DFT results

Formula; Symmetry; Case; expt.; Method; Remark; Result
NiFe; P-6m2; -; NiFe (P4/mmm): volume 11.49 Å³/atom (diffraction); EAM (force field); -; volume 10.6 Å3/atom
V2TaNbO8; C2/m; -; -; PET-OMat-S (machine-learned potential); -; volume 11.6 Å3/atom
ScAlSi2O7; C2; under biaxial strain of +1.5% in the (100) plane, other dimensions fixed; -; DFT (PBE); -; "average nearest-neighbour interatomic distance 1.717 angstrom; shortest Al–X distance (X in the first shell) 1.942 angstrom; largest Al–ligand distance in the first coordination shell 2.034 angstrom"
BaMg2Bi2; P-3m1; +2.4% strain applied along the [0001] axis; -; DFT (LDA); -; "elastic strain energy 3.103 meV/atom; stress along the uniaxial loading direction (positive for tension) 1.292 GPa"
InGaS2; P63mc; -; -; PBE+D3(BJ); -; "direction-averaged hole mass m_h (harmonic mean) 0.309 m0; Hill shear modulus 18.76 GPa; VRH-averaged elastic modulus E 47.21 GPa; c11 89.11 GPa; c12 27.07 GPa"
Pt3PdSi4; Pm; -; -; DFT (PBE); -; "shortest Si–X distance (X in the first shell) 2.432 angstrom; largest Si–ligand distance in the first coordination shell 2.882 angstrom"
Ni4SiGe3; Pmn21; -3% uniaxial strain along [001]; -; PET-OMat-S (machine-learned potential); -; volume 13.2 Å3/atom
WMo2S6; -; ultrathin sheet, +1.2% equibiaxial in-plane strain; -; RPBE+SOC; -; electron effective mass m* 0.38 m0
Li3PS4; I-42m; +1.5% biaxial strain in the (110) plane; -; PBE+D3(BJ); doubtful; electron effective mass m* 1.10 m0
In2SbAs; P-4m2; -; -; PBE+D3(BJ); -; enthalpy of formation -0.10 eV per atom
Hf2TiSiO8; I-4m2; +2.4% uniaxial strain along [110]; -; AM05; -; computed smallest direct gap 3.761 eV
Ca2ZnO3; Immm; under biaxial strain of +3.6% in the (001) plane, other dimensions fixed; -; HSE06@PBE; -; computed smallest direct gap 3.755 eV